{"compound": "Cs2LiLuCl6", "space_group": "Fm-3m", "method": "PBEsol ΔSCF, scaled to measurement", "E_abs(Ce³⁺, lowest 4f→5d) [eV]": 3.60, "Eem(Ce³⁺, 5d → 4f) [eV]": 3.48}